First-principles data

According to r²SCAN, Pd15PtIn4 [P4/mmm] has a volume of 15.8 Å³ per atom.
Measurements on C14H8Br2 (C2/c) find a volume of 11.50 Å³/atom (223 K, diffraction). At the r2SCAN+rVV10 level, monoclinic C<sub>14</sub>H<sub>8</sub>Br<sub>2</sub> [C2/c] shows a volume of 11.0 Å³ per atom.
According to r2SCAN+rVV10, triclinic KHS<sub>4</sub> [P-1] has a volume of 25.2 Å³ per atom.
According to r²SCAN, orthorhombic CaNiZn [Imma] has a volume of 17.1 Å³ per atom.
At the r²SCAN level, SrMg4AgZn2 [R-3m] shows a volume of 23.0 Å³ per atom.
At the r²SCAN level, orthorhombic Ti<sub>2</sub>MnRh<sub>5</sub> [Pbam] shows a volume of 14.1 Å³ per atom.
According to r²SCAN, trigonal K<sub>3</sub>InW<sub>2</sub>O<sub>9</sub> [P-3m1] has a volume of 12.9 Å³ per atom.
According to r²SCAN, monoclinic CuZnGe<sub>2</sub>O<sub>6</sub> [C2/c] has a volume of 11.3 Å³ per atom.